First-principles data

Measurements on LiCl (Fm-3m) find a highest zone-centre phonon of 201 cm⁻¹ (film, far-infrared transmission). DFT (LDA) predicts that B1 LiCl ((111) in-plane biaxial strain of +1%) (remark: without LO-TO splitting) has a top optical phonon of 220 cm-1.

In experiments on unstrained HgTe (F-43m), the volume is 33.70 Å³/atom (diffraction). DFT (PBEsol) gives HgTe [F-43m] (+1.6% uniaxial strain along [001]) a volume of 35 Å³/atom.